Calculations on MnN (F4̄3m) with r2SCAN yield a site magnetic moment (max.) of 2.84 μ_B, a magnetic polarization J of 0.00 T, an abs(P(EF)) of 0.00 % and an energy of the lowest non-ferromagnetic order relative to the ferromagnetic state of -151 meV per magnetic atom. In experiments on MnN (theta-MnN, tetragonally distorted NaCl type, I4/mmm), the ordered moment is 3.3 μB (for Mn, 300 K, neutron powder diffraction).
With HSE06+D3, we obtain for C4H2O2N4Se9 (C2) a calculated VBM–CBM gap of 2.4 eV.